Computed values

crystal	space group	theory	average volume per atom [Å3/atom]	experimental value
tetragonal Mo₅Si₃	I4/mcm, No. 140	DFT (PBE)	14	volume 14.17 Å³/atom (diffraction)